Computed values

Compound & Symmetry & experiment & Theory & Remark & Result \\
\hline
V3CSe & Cmcm, no. 63 & - & r²SCAN & the magnetic order is undecided & largest atomic moment 0.87 μB; magnetisation 0.17 T; size of the spin polarisation at Fermi level 19 %; lead of parallel spins over the best other order -9 meV per magnetic atom \\
orthorhombic chromium vanadate & - & ordered moment 2.1 μB (for Cr, 4.2 K) & r2SCAN+U+rVV10 & - & largest atomic moment 2.37 μB; magnetisation 0.00 T; lead of parallel spins over the best other order -10 meV per magnetic atom \\
Sr2Ir2O7 & Fd-3m, no. 227 & - & r²SCAN & - & largest atomic moment 0.18 μB; magnetisation 0.08 T; size of the spin polarisation at Fermi level 59 %; lead of parallel spins over the best other order 14 meV per magnetic atom \\
MgMnTi(PO4)3 & Cc, no. 9 & - & r2SCAN+U & - & largest atomic moment 3.29 μB; magnetisation 0.22 T; lead of parallel spins over the best other order 4 meV per magnetic atom \\
Laves phase U2Fe3Ge & P6_3/mmc, no. 194 & net moment 0.15 μB/atom (roughly, at 10 K, by magnetisation measurements, on a single crystal) & r²SCAN & - & largest atomic moment 2.33 μB; magnetisation 0.25 T; size of the spin polarisation at Fermi level 44 % \\
Sn7MoO16 & P-1, no. 2 & - & r²SCAN & the magnetic order is undecided & largest atomic moment 1.10 μB; magnetisation 0.09 T; size of the spin polarisation at Fermi level 74 %; lead of parallel spins over the best other order 0.0 meV per magnetic atom \\
LiTiVO4 & Imma & - & r2SCAN+U & - & largest atomic moment 1.49 μB; magnetisation 0.00 T; lead of parallel spins over the best other order -8 meV per magnetic atom \\
Sc4Bi3 & I-43d & - & r2SCAN+rVV10 & - & largest atomic moment 0.52 μB; magnetisation 0.20 T; size of the spin polarisation at Fermi level 98 %; lead of parallel spins over the best other order 47 meV per magnetic atom \\
K2CoO4 & Pnma, no. 62 & - & r²SCAN & - & largest atomic moment 1.54 μB; magnetisation 0.00 T; lead of parallel spins over the best other order -16.9 meV per magnetic atom \\
Fe2Rh5Ge & Pbam, no. 55 & - & r²SCAN & - & largest atomic moment 3.44 μB; magnetisation 1.07 T; size of the spin polarisation at Fermi level 5 %; lead of parallel spins over the best other order 71 meV per magnetic atom \\
Sc4V23PtGe24 & C2, no. 5 & - & r²SCAN & - & largest atomic moment 0.74 μB; magnetisation 0.00 T; size of the spin polarisation at Fermi level 3 % \\
Cu8V7ReO32 & Cm & - & r2SCAN+U+rVV10 & the magnetic order is undecided & largest atomic moment 0.68 μB; magnetisation 0.05 T; lead of parallel spins over the best other order 0.0 meV per magnetic atom \\
NiPd & R-3m, no. 166 & - & r²SCAN & - & largest atomic moment 1.04 μB; magnetisation 0.52 T; size of the spin polarisation at Fermi level 45 %; lead of parallel spins over the best other order 101 meV per magnetic atom \\
Ti11Se4 & C2/m, no. 12 & - & r²SCAN & - & largest atomic moment 0.98 μB; magnetisation 0.00 T; size of the spin polarisation at Fermi level 0.00 % \\
Gd2Fe17C3 & R-3m, no. 166 & - & r²SCAN & - & largest atomic moment 7.07 μB; magnetisation 1.17 T; size of the spin polarisation at Fermi level 28 %; lead of parallel spins over the best other order -30 meV per magnetic atom \\
ScTiSb & P4/nmm, no. 129 & - & r2SCAN+rVV10 & - & largest atomic moment 0.65 μB; magnetisation 0.00 T; size of the spin polarisation at Fermi level 0.00 %; lead of parallel spins over the best other order -18 meV per magnetic atom \\
MnFe2Ge3 & Cmmm, no. 65 & - & r²SCAN & - & largest atomic moment 2.50 μB; magnetisation 0.00 T; size of the spin polarisation at Fermi level 0.00 %; lead of parallel spins over the best other order -8 meV per magnetic atom \\
MoFe2B4 & Immm & - & r²SCAN & - & largest atomic moment 1.92 μB; magnetisation 0.00 T; size of the spin polarisation at Fermi level 0.00 %; lead of parallel spins over the best other order -86 meV per magnetic atom \\
MnZnSb & P2_1/m, no. 11 & - & r²SCAN & - & largest atomic moment 3.66 μB; magnetisation 0.00 T; size of the spin polarisation at Fermi level 0.00 %; lead of parallel spins over the best other order -20 meV per magnetic atom \\
MnNi7As2 & I4/mmm, no. 139 & - & r²SCAN & - & largest atomic moment 3.68 μB; magnetisation 0.00 T; size of the spin polarisation at Fermi level 0.00 %; lead of parallel spins over the best other order -14 meV per magnetic atom \\
La16MgNi7Ir8O48 & P-1, no. 2 & - & r2SCAN+U & the magnetic order is undecided & largest atomic moment 1.68 μB; magnetisation 0.05 T; lead of parallel spins over the best other order -4 meV per magnetic atom \\
Sc4FeAl3 & P4/mmm, no. 123 & - & r²SCAN & the magnetic order is undecided & largest atomic moment 2.25 μB; magnetisation 0.08 T; size of the spin polarisation at Fermi level 17 %; lead of parallel spins over the best other order 2 meV per magnetic atom \\
Ba15CrP48 & P1, no. 1 & - & r2SCAN+rVV10 & the magnetic order is undecided & largest atomic moment 3.57 μB; magnetisation 0.03 T; lead of parallel spins over the best other order 0.0 meV per magnetic atom \\
PuNi2Ga & P6_3/mmc, no. 194 & - & r2SCAN+rVV10 & - & largest atomic moment 4.51 μB; magnetisation 0.00 T; size of the spin polarisation at Fermi level 0.00 %; lead of parallel spins over the best other order -28 meV per magnetic atom \\